Computed values

Within DFT-LDA, PbTe (space group P63/mmc) (-4.5% biaxial strain in the (0001) plane) (remark: without LO-TO splitting) is found to have a maximum zone-center phonon frequency (no LO-TO splitting) of 116 cm^-1. As measured, unstrained PbTe (Fm-3m) has a highest zone-centre phonon of 31.69 cm⁻¹ (300 K, zone-centre TO phonon).
Within MEAM (force field), Mn (space group I4/mmm, #139) (at 6 gigapascals) is found to have an enthalpy referenced to the body-centred cubic phase of -8.170 meV per atom.
Cu₃TaTe₄ (copper tantalum telluride) (space group P4̄3m, #215) was studied in PBEsol0, where its calculated energy gap equals 2.51 eV.
Within DFT-LDA, Sb (space group I41/amd) is found to have a DOS near EF (about ±0.4 eV) of 0.532 states/eV per atom.
Na₃Cl₂I (space group P3̄m1, #164) was studied in DFT-LDA, where its electron effective mass equals 0.35 mₑ.
Within HSE06@PBE, quartz (SiO₂) (space group P3₂21, #154) (-2% uniaxial strain parallel to [0001]) is found to have a calculated lowest direct bandgap of 8.008 eV. When unstrained SiO2 (P42/mnm) is measured, the optical gap is 8.75 eV (single crystal, 290 K, optical absorption threshold).
Tl₂La₂Sb₂O (space group Imm2, #44) was studied in MACE-MPA-0 (machine-learned potential), where its lowest optical phonon frequency at Γ (imaginary shown as negative) equals 19.30 cm^-1.
Within DFT (PBEsol), In₂PAs (space group P3m1, #156) (P3m1-type order, 38% pairs of dissimilar atoms) is found to have a density ρ of 5.203 g cm⁻³, an avg. NN distance rNN of 2.575 Å, a lattice parameter a of 4.222 Å and a lattice parameter c of 27.75 Å.
Within DFT-LDA, the Fe-Pt-Ni compound FePtNi₆ (space group P4/mmm, #123) (sheared by +1.12% between the [100] and [001] axes) is found to have a total magnetic moment per atom of 0.82 Bohr magnetons per atom.
Within r2SCAN meta-GGA, the W-Al compound WAl₂ (space group Fm3̄m, #225) is found to have a formation enthalpy of 0.70 eV atom⁻¹.
Al₄P₃Bi (space group Amm2, #38) was studied in GFN1-xTB (tight binding), where its lowest optical phonon frequency at Γ (imaginary shown as negative) equals -52.95 cm^-1.
Within MACE-MPA-0 (machine-learned potential), TaNbO₅ (tantalum niobium oxide) (space group Pmm2, #25) (remark: doubtful) is found to have a volume of 13.0 Å³ per atom.
Within HSE06@PBE, HfGe5N8 (space group I-4) is found to have a calculated lowest direct bandgap of 2.763 eV.
Mo₄SSe₄Te₃ (space group P3m1, #156) (biaxial ε∥ = +1%, (0001) plane) was studied in r²SCAN+rVV10 (remark: without LO-TO splitting), where its maximum zone-center phonon frequency (no LO-TO splitting) equals 404 cm^-1.
HfTaNbC₃ (hafnium tantalum niobium carbide) (space group P3m1, #156) (in the unit cell of VTaNbC₃) was studied in MS2, where its DOS near EF (about ±0.2 eV) equals 0.242 states/eV per atom.
tetragonal ZrOS (space group P4/nmm) (-1% biaxial strain in the (001) plane) was studied in DFT-LDA, where its E_strain equals 3.036 meV per atom and its ⟨σ∥⟩ (tension positive) equals -3.763 GPa.